Within r2SCAN meta-GGA, 2-MnP4 is found to have an energy of formation of -0.3 eV/atom.
Within B3LYP, orthorhombic WTe2 (remark: it relaxed far from the starting structure) is found to have an energy of formation of -0.1 eV/atom. As measured, WTe2 (Pmn21) has a formation enthalpy of -38 kJ/mol, or -0.131 eV/atom (single crystal, 298.15 K, fluorine combustion calorimetry).
Within HSE06 hybrid DFT, C15 Ir2Sc is found to have an energy of formation of -0.8 eV/atom. Experimentally, it has a formation enthalpy of -198.9 kJ/mol, or -0.6872 eV/atom (powder, direct synthesis calorimetry).
Within r2SCAN meta-GGA, B1 CeS is found to have an energy of formation of -2.3 eV/atom. In the lab, CeS (Fm-3m) shows a formation enthalpy of -456.5 kJ/mol (cubic, 298 K).
B2 ZrRu in Pm-3m was studied in DFT (PBEsol), where its energy of formation equals -0.6 eV/atom. When it is measured, the formation enthalpy is -150 kJ/mol (calorimetry).
Within revPBE+D3, Heusler Ni2TiGa in Fm-3m is found to have an energy of formation of -0.6 eV/atom. Measurements on Ni2TiGa (Fm-3m) find a formation enthalpy of -170 kJ/mol (298 K, direct reaction calorimetry).
Within HSE06 hybrid DFT, Au2Y in I4/mmm, tetragonal is found to have an energy of formation of -0.9 eV/atom. Measurements on Au2Y (I4/mmm) find a formation enthalpy of -253.8 kJ/mol (high-temperature direct synthesis calorimetry).
Within revTPSS, WNiBa2O6 in Fm-3m, cubic is found to have an energy of formation of -2.4 eV/atom.